GdY3Lu4O12 (space group Pm); SevenNet-0 (machine-learned potential) (remark: without LO-TO splitting); highest optical phonon frequency at Γ 640 1/cm
Ba2NiF6 (space group I4/mmm); AM05+U; magnetic moment 0.22 μB per atom
NiPd3Te6 (space group Cm), same cell size and shape as Pd3PtTe6; DFT-LDA; mean density of states in a window of roughly ±0.2 eV centred on E_F 0.452 states/eV per atom
NaSbTe2 (space group P1), P1 order with 58% unlike pairs; PET-OMat-S (machine-learned potential); VRH shear modulus G 10.92 GPa; isotropic Young's modulus in the Voigt–Reuss–Hill (VRH) scheme 26.97 GPa; highest zone-center phonon frequency of the computed cell 171.7 1/cm; total-energy difference E − E(ordered C2/c) 9.412 meV per atom; Voigt-Reuss-Hill Poisson ratio ν_VRH 0.235; polycrystalline longitudinal elastic wave velocity v_l 2.521 km/s
Ba2OTe (space group P4/nmm); SCAN0; calculated smallest direct gap 3.530 eV; median photon energy of the optical transitions 7.401 eV; vs measured: optical gap 3.0 eV (approximate value)
PtPd2Cu6 (space group C2/m); MACE-MPA-0 (machine-learned potential); mean atomic volume 13.2 Å³/atom
Li2BaSnO4 (space group I-42m); r2SCAN meta-GGA; mean atomic volume 14.0 Å³/atom
ordered Sr0.25Ca0.75O3 (space group C2); r2SCAN0; optical absorption threshold at 10 per micron 6.695 eV; reflectivity at 589 nm 6.036 %; refractive index at 589 nm 1.651; absorption index k at 589 nm 0.000; refractive index at 193 nm 1.921; absorption index k at 193 nm 0.082
YLuAu6 (space group Pmm2), +1.5% uniaxial strain along [001]; r2SCAN meta-GGA; unit-cell parameter a 4.964 Å; unit-cell parameter b 6.083 Å; cell length c 5.162 Å; density 15.40 g/cm^3; mean NN distance 2.952 Å; min. Y–1NN distance 2.994 Å
RhCo2Ru2Al5 (space group P4/mmm); MACE-MPA-0 (machine-learned potential); mean atomic volume 12.8 Å³/atom
Hf3S5Te (space group P3m1), +3.6% biaxial strain in the (0001) plane; HSEsol; calculated smallest direct gap 0.712 eV
KO3I (space group P21/m); DFT (PBEsol); mean atomic volume 18.9 Å³/atom; vs measured: KO3I (P1): volume 17.78 Å³/atom (diffraction)
Zr6Pb2O (space group P-3m1); PET-MAD-S 1.6 (machine-learned potential); bulk modulus B 108 GPa
V3CuN (space group Pm-3m); rSCAN; mean density of states in a window of roughly ±0.2 eV centred on E_F 0.954 states/eV per atom
RbPrSe2 (space group R-3m), under 2 GPa; HSE06 hybrid DFT; magnetic moment 0.50 μB per atom
Ca2AuO2Cl (space group R-3m), +1% biaxial strain in the (0001) plane; r2SCAN meta-GGA; mean atomic volume 19.1 Å³/atom
CsAg2TlSe2 (space group P-3m1); DFT (PBEsol); density 7.072 g/cm^3; mean NN distance 2.883 Å; unit-cell parameter a 4.487 Å; cell length c 9.577 Å; Cs-site bond length averaged over the 12 nearest neighbours 3.752 Å
ordered Hf2Fe2AuRhAl0.5In1.5 (space group Fmm2); PET-OMat-S (machine-learned potential); VRH shear modulus G 51.63 GPa; isotropic Young's modulus in the Voigt–Reuss–Hill (VRH) scheme 138.1 GPa; Voigt-Reuss-Hill Poisson ratio ν_VRH 0.338; polycrystalline longitudinal elastic wave velocity v_l 4.186 km/s; polycrystalline shear wave velocity 2.073 km/s; Debye characteristic temperature from elastic data 272.2 K
SrLiAs (space group P63/mmc); WC; mean atomic volume 23.3 Å³/atom; vs measured: SrLiAs (Pnma): volume 23.13 Å³/atom (295 K, diffraction)
Ta3MoN2 (space group P3m1); PET-MAD-S 1.6 (machine-learned potential) (remark: without LO-TO splitting); highest optical phonon frequency at Γ 554 1/cm
TaMo15 (space group Pm-3m), +1% biaxial strain parallel to (001); HSE06 hybrid DFT (remark: doubtful); E(ε) − E(0) 5.584 meV per atom
Cs6OSe2 (space group P-3m1), under 1.5 GPa; RS-DDH; calculated E_g 3.53 eV
KAlSe2 (space group I4/mcm), +2.4% biaxial strain parallel to (001); HSE06+BSE; median photon energy of the optical transitions 5.846 eV
AuAg2In4 (space group C2/m); HSE06 hybrid DFT; mean atomic volume 22.7 Å³/atom
Zr4TaC5 (space group I4/m); HSEsol+SOC; calculated E_g 0.00 eV
MoIr (space group Pnma), -1% uniaxial strain along [001]; r2SCAN meta-GGA; mean density of states in a window of roughly ±0.4 eV centred on E_F 0.746 states/eV per atom; E(ε) − E(0) 2.249 meV per atom; uniaxial stress (+ tensile, − compressive) -4.446 GPa
Ti2Co (space group I4/mmm), +2.4% uniaxial strain along [110], other dimensions held; HSE03; calculated E_g 0.00 eV; vs measured: unstrained Ti2Co (Fd-3m): band gap 0 eV (a metal, no gap)
Cu6Hf2ZrAs6 (space group P-31m); HSE06 hybrid DFT; mean density of states in a window of roughly ±0.4 eV centred on E_F 0.115 states/eV per atom
Hf2MnPt9 (space group P4/mmm), ↑↓↑↓ spin stacking of (110) planes; DFT (PBEsol); mean atomic volume 15.4 Å³/atom
Co3Ni (space group R-3m); DFT (PBEsol); enthalpy of formation 0.01 eV atom⁻¹
MnFe5CoGe (space group P2/m), +2% biaxial strain in the (100) plane; HISS; magnetic moment 2.56 μB per atom
Pb2AlTaO6 (space group R-3); mBJ; hole effective mass (harmonic mean over directions) 0.626 m₀